DFT results

Compound & Symmetry & Theory & Bulk modulus [GPa] & experimental value \\
\hline
otavite (CdCO$_{3}$) & R$\bar{3}$c & r2SCAN+D4, Reuss's bound, as under hydrostatic pressure & 102 & bulk modulus 98 GPa (powder, 295 K, X-ray P-V data to 7.3 GPa) \\
zincblende HgSe & - & SCAN & 52 & bulk modulus 50 GPa \\